DFT results

## gallium aluminum arsenide (Ga2AlAs3) (P3m1), (11-20) surface, 4.1 Å thick
DFT-PBE results
ionization energy: 5.37 eV

## intermetallic Li2In5Ag (I4/mmm)
PET-OMat-S (machine-learned potential) results
formation enthalpy: -0.16 eV per atom

## LiZrSiAs(100) surface (P4/nmm), 3.6 Å thick
DFT (LDA) results
remark: doubtful
D(E) averaged from about 0.2 eV below to about 0.2 eV above EF: 0.391 states/eV per atom

## Al2NP(11-20) surface (P3m1), 3.5 Å thick
DFT-PBE results
electron affinity (EA): 3.07 eV

## Pt3SSe5 (Cm), 2D sheet, 1 layer thick
rev-vdW-DF2 results
formation enthalpy: -0.29 eV per atom

## SnPbSr4Ba2O2 (P-4m2)
DFT (LDA) results
formation enthalpy: -1.62 eV per atom

## Sn2SiGe3 (P3m1), substitutional In on the Sn site (site 2 of 2), 5.56% In doping
DFT-PBEsol results
a-axis lattice constant: 4.179 Å
length of lattice vector c: 10.32 Å
average nearest-neighbor distance at the 4-coordinate dopant site: 2.584 Å
per-atom volume change ΔV/V0: -0.124 %

## intermetallic CoAl3 (R-3m)
EAM (force field) results
G_Hill: 34.48 GPa
VRH Young's modulus: 90.30 GPa
elastic modulus C11: 127.3 GPa
elastic modulus C12: 55.18 GPa
elastic modulus C13: 43.38 GPa
elastic modulus C33: 176.5 GPa

## cubic Laves phase Mo2Zr, neutral Mo antisite on the Zr site, 24-atom supercell
DFT-r2SCAN results
average outward displacement of the defect's nearest neighbors: -0.020 Å
largest displacement magnitude among host-lattice atoms: 0.026 Å

## intermetallic AuCuSn2 (P-3m1)
DFT-PBEsol results
elastic modulus C13: 62.87 GPa
elastic modulus C33: 173.4 GPa
elastic modulus C44: 43.79 GPa

## B2 HgLi, neutral H interstitial defect, 32-atom supercell
DFT-PBEsol results
largest displacement magnitude among host-lattice atoms: 0.299 Å

## ZnAuGe2 (Pmn21), (100) surface, 6.0 Å film
revPBE results
remark: doubtful: it includes the strain energy of another functional's geometry
specific surface energy: 0.17 J m-2

## ordered ScIn0.5Ga0.5O3 (R3)
DFT-PBEsol results
remark: doubtful
harmonic average of the effective mass of holes over crystal directions: 1.962 m_0

## ordered Sn0.25Ge0.75(100) surface (Pmn21), film thickness: 4.2 Å, termination: H
DFT-PBE results
electron affinity (EA): 2.92 eV

## ordered Hf0.5Ti0.5O2 (Pc)
MACE-MPA-0 (machine-learned potential) results
average volume per atom: 11.1 Å3/atom

## intermetallic Hf3Nb2Al3 (P63/mcm)
rev-vdW-DF2 results
D(E) averaged from about 0.4 eV below to about 0.4 eV above EF: 0.716 states/eV per atom

## CuAu-type BiLi(110) surface, 11.8 Å thick
DFT-r2SCAN results
⟨dNN⟩: 3.118 Å
slab thickness d between the centres of the outermost atoms: 9.401 Å
minimum interatomic distance: 3.050 Å

## ordered Sc0.25Al0.25Ga0.5N (R3m), neutral missing Ga atom (site 2 of 2), biaxial ε∥ = +0.8% on (0001), 32 atoms/cell
DFT-PBE results
remark: doubtful: the moment doesn't fit the electron count, so bands are partly filled on this k-mesh
net spin magnetic moment per cell: 1.837 μB
largest local spin magnetic moment μ_spin: 0.242 μB

## titanium dioxide (I4/mmm)
r2SCAN+rVV10 results
remark: doubtful: it includes the strain energy of another functional's geometry
formation enthalpy: -3.33 eV per atom
experiment: TiO2 (rutile, P42/mnm): formation enthalpy = -3.261 eV/atom (298 K)

## ThCr2Si2-type BaPd2As2 (I4/mmm)
vdW-DF-cx results
calculated bandgap energy: 0.00 eV
experiment: band gap = 0 eV (a metal, no gap)

## Ag2Mg3Zn (P63/mmc)
DFT-PBEsol results
D(E) averaged from about 0.4 eV below to about 0.4 eV above EF: 0.257 states/eV per atom
G_Hill: 24.31 GPa
VRH Young's modulus: 63.26 GPa
elastic modulus C11: 73.81 GPa
elastic modulus C12: 29.55 GPa
elastic modulus C13: 44.73 GPa

## rutile vanadium dioxide(100) surface (P42/mnm), 9.1 Å thick
DFT-PBEsol results
D(E) averaged from about 0.2 eV below to about 0.2 eV above EF: 0.418 states/eV per atom
spin polarisation near the Fermi level: 86.85 %
largest local spin magnetic moment μ_spin: 1.036 μB

## ordered Cd0.5Zn0.5S(11-20) surface (P3m1), 7.9 Å thick
HSE06@PBE results
ionization energy: 6.87 eV

## zinc-blende gallium antimonide (F-43m), neutral missing Ga atom, supercell of 32 atoms, under antimony-rich conditions
DFT-PBEsol results
remark: doubtful
formation energy E_f: 1.11 eV